{"formula": "cubic SrTiO3", "sg": "Pm-3m", "case": "-2.4% uniaxial strain along [110]", "observed": "unstrained SrTiO3 (Pm-3m): volume = 11.91 Å³/atom (diffraction)", "xc": "MACE-MPA-0 (machine-learned potential)", "cell volume per atom [Å3/atom]": 12.1}
{"formula": "monoclinic ordered Ta0.25Nb0.75N", "sg": "#12", "case": "at 5 GPa", "xc": "PBEsol", "cell volume per atom [Å3/atom]": 10.4}
{"formula": "orthorhombic GaVO4", "sg": "#65", "case": "at 15 GPa", "xc": "PBEsol", "cell volume per atom [Å3/atom]": 9.2}
{"formula": "InGaN2", "sg": "P-4m2", "xc": "PBE", "cell volume per atom [Å3/atom]": 13.8}
{"formula": "CsCl-type FeAl", "case": "at 2.5 GPa", "observed": "FeAl (Pm-3m) at ambient pressure: volume = 12.32 Å³/atom (diffraction)", "xc": "CHGNet 0.3.0 (machine-learned potential)", "cell volume per atom [Å3/atom]": 11.6}
{"formula": "Hf2ZrTi2N5", "sg": "R-3m", "case": "+0.75% uniaxial strain along [0001]", "xc": "PBE", "cell volume per atom [Å3/atom]": 11.0}
{"formula": "hexagonal ordered PbGe0.5Sn0.5", "sg": "#187", "xc": "PBEsol", "cell volume per atom [Å3/atom]": 33.1}
{"formula": "hexagonal GeZn2O3", "sg": "#186", "xc": "r2SCAN", "cell volume per atom [Å3/atom]": 13.6}
{"formula": "rhombohedral ordered PbS0.5Se0.5", "sg": "#166", "xc": "PBE", "cell volume per atom [Å3/atom]": 28.5}
{"formula": "monoclinic HfZr5N6", "sg": "#12", "xc": "CHGNet 0.3.0 (machine-learned potential)", "cell volume per atom [Å3/atom]": 12.2}
{"formula": "B2 CoGa", "sg": "#221", "case": "-3.6% uniaxial strain along [110]", "observed": "unstrained CoGa (Pm-3m): volume = 11.98 Å³/atom (diffraction)", "xc": "PET-OMAD-S (machine-learned potential)", "cell volume per atom [Å3/atom]": 11.4}
{"formula": "rocksalt ZnTe", "sg": "#225", "observed": "ZnTe (F-43m): volume = 28.22 Å³/atom (diffraction)", "xc": "CHGNet 0.3.0 (machine-learned potential)", "cell volume per atom [Å3/atom]": 24.2}